Computed values

PrFe4P12 [Im-3]; MS2; average volume per atom: 13.9 Å³/atom [observed: volume 14.03 Å³/atom (diffraction)]
Ti2GaN [P63/mmc]; optB88-vdW; average volume per atom: 13.0 Å³/atom